rock-salt YN (Fm-3m) was studied in HSE06, where its calculated direct gap Eg,dir equals 1.524 eV. In the lab, it shows a smallest direct gap of 1.45 eV (powder, optical absorption edge).
rhombohedral cadmium chloride (R3̄m, rhombohedral) was studied in HSE06@PBE, where its calculated direct gap Eg,dir equals 4.987 eV. In the lab, CdCl2 (R-3m) shows a band gap of 6.4 eV (single crystal, near-normal-incidence reflectance).
rhombohedral MoSeTe (R3m, rhombohedral) was studied in PW91, where its calculated direct gap Eg,dir equals 1.342 eV.
SOD-magnesium oxide (ε_biax = -1% in the (001) plane) was studied in PBE0, where its calculated direct gap Eg,dir equals 5.137 eV. Experimentally, unstrained MgO (Fm-3m) has a band gap of 7.7 eV (approximate).